Experiment gives TiAl2 (Cmmm) a volume of 16.09 Å³/atom (diffraction). We ran PET-OMat-S (machine-learned potential) on TiAl2 (space group P6/mmm) and found that its volume is 16.2 Å³/atom.
We ran PBEsol on BaMgLa2O5 (space group Immm) and found that its mean electronic relative permittivity is 4.618 and its long-wavelength refractive index (mean over directions) is 2.149.
When YScSbAsO8 (space group I-4m2) is calculated with PBEsol, the theoretical band gap is 2.76 eV.
We ran r2SCAN on zinc-blende BeS (space group F-43m) (-1% biaxial strain in the (110) plane) and found that its energy relative to the unstrained cell is 2.065 meV/atom and its mean in-plane stress, positive in tension is -2.324 GPa.
We ran PBEsol on Ti2WSi6 (space group C222) and found that its density of states within about 0.2 eV of the Fermi level is 0.278 states/eV per atom.
When Ba3Mg3AsP2H3 (space group R3) is calculated with PBEsol, the volume is 20.6 Å³/atom.
When TaMoB2 (space group C2) is calculated with PBEsol, the volume is 10.6 Å³/atom.
We ran HSEsol on SrGe2 (space group I41/amd) and found that its density of states within about 0.2 eV of the Fermi level is 0.321 states/eV per atom.
When Sc3BiAs4O16 (space group P2) is calculated with HSE06, the theoretical band gap is 4.95 eV.
We ran r2SCAN on In2STe2 (space group Cc) and found that its mean distance to the nearest neighbour is 2.583 Å, its lattice constant a is 12.87 Å, its lattice constant b is 7.425 Å, its lattice constant c is 8.425 Å, its β of the conventional cell is 121.2 ° and its mean distance from In to its nearest neighbour is 2.420 Å.
When HfPdZn2 (space group F-43m) is calculated with LDA, the volume is 15.0 Å³/atom.
When Cu2B2SSe3 (space group C2) is calculated with PET-MAD-S 1.6 (machine-learned potential), the shear modulus (Hill average) is 50.15 GPa, the Young's modulus (Hill average) is 128.0 GPa, the Poisson's ratio (Hill average) is 0.276, the longitudinal speed of sound in a polycrystal is 5.495 km/s, the transverse speed of sound in a polycrystal is 3.057 km/s and the elastic Debye temperature is 400.9 K.
In the lab, Sr2Bi2O2Se3 (P21/c) shows a volume of 24.33 Å³/atom (295 K, diffraction). When Sr2Bi2O2Se3 (space group C2/m) is calculated with SevenNet-l3i5 (machine-learned potential), the volume is 25.3 Å³/atom.
We ran vdW-DF3-opt2 on PbCl2F (space group I4/mmm) and found that its mean electron mass is 0.30 m_e.
We ran PBEsol+D3 on Cd3HgS2Se2 (space group P3m1) and found that its energy of formation is -0.53 eV/atom.
We ran r2SCAN on Pb3CdSn2Te6 (space group Amm2) and found that its volume is 33.1 Å³/atom.